Computed values

formula  symmetry  case  theory  remark  result  measured
CsSnH₂Br  Cm  -  PBEsol+D3  without LO-TO splitting  highest optical phonon frequency at Γ 1506 cm-1  -
SnCd4SeTe4  R3m  -  PBEsol+D3(BJ)  doubtful: it includes the strain energy of another functional's geometry  formation energy -0.2 eV atom⁻¹  -
Mg₆ZnSi  Pm3̄  -  DFT (PBEsol)  doubtful  DOS within ~0.2 eV of E_F 0.308 states/eV per atom  -
TaNb₅AsP₅  Imm2  -  hybrid DFT (HSE06)  doubtful: it includes the strain energy of another functional's geometry  formation energy -1.1 eV atom⁻¹  -
ordered In₀.₈Ga₀.₂P₀.₈As₀.₂  Imm2  -  GFN1-xTB (tight binding)  -  Debye temperature from elastic constants 260.3 K  -
Cs₂SnZn₂Te₄  C2/m  -  PBEsol+U  doubtful  CBM effective mass 0.37 m_0  -
Na₂CsNbO₄  I4̄2m  (001) plane strained biaxially by -3%, remaining dimensions unchanged  vdW-DF3-opt2  without LO-TO splitting  highest optical phonon frequency at Γ 806 cm-1  -
ScRhAu₂  P4/mmm  -  SCAN  -  formation energy -0.8 eV atom⁻¹  -
CsMgAgS₂  Cmme  -  AM05  -  CBM effective mass 0.43 m_0  -
ZrMo₂O₈ (zirconium molybdate)  C2/c  -0.75% axial strain in the [001] direction  DFT (r2SCAN)  -  static relative permittivity 13  -
Cr₃B₄  Immm  -  DFT (PBEsol)  -  mean atomic volume 8 Å³ per atom  volume = 8.20 Å³/atom (diffraction)
Ta2V2WMo  P4mm  -  DFT (PBEsol)  -  DOS within ~0.2 eV of E_F 1.049 states/eV per atom; polycrystalline shear modulus in the Voigt-Reuss-Hill approximation 42.60 GPa; isotropic Young's modulus in the Voigt–Reuss–Hill (VRH) scheme 120.3 GPa; elastic constant C11 342.7 GPa; elastic constant C12 168.0 GPa; elastic constant C13 173.1 GPa  -
ordered Zr₀.₇₅Ti₀.₂₅Se₀.₅Te₁.₅  P2/m  -  r2SCAN+D3(BJ)  -  shortest center-to-vertex distance in the Se coordination polyhedron 2.675 Å; longest Se–X distance (X = first-shell neighbor) 2.714 Å  -
chalcopyrite beryllium silicon nitride  -  -  GW (G0W0@HSE06)  -  theoretical minimum direct band gap 5.373 eV  -
ordered Zr₀.₅Ti₀.₅O  P321  -  MACE-MPA-0 (machine-learned potential)  -  highest Γ-point phonon frequency of the simulation cell 541.1 cm-1; energy relative to the composition-weighted average of TiO and ZrO in their P6̄2m forms 28.98 meV per atom  -
SbSeCl  P3m1  -  HSE06+D3(BJ)  -  theoretical band gap 1.4 eV  -